Computed values

wurtzite AlN (P63mc), +1.5% uniaxial strain along [11-20] by MEAM (force field) => volume 10.5 Å³ per atom; vs measured: unstrained AlN (P63mc): volume 10.43 Å³/atom (diffraction)
In6PN5 (P31m) by r2SCAN meta-GGA => volume 17.0 Å³ per atom
CdPbSeTe (P3m1) by GGA-PBE => volume 37.6 Å³ per atom
Sr4Bi3 (I-43d) by vdW-DF-C09 => volume 36.1 Å³ per atom; vs measured: volume 36.81 Å³/atom (diffraction)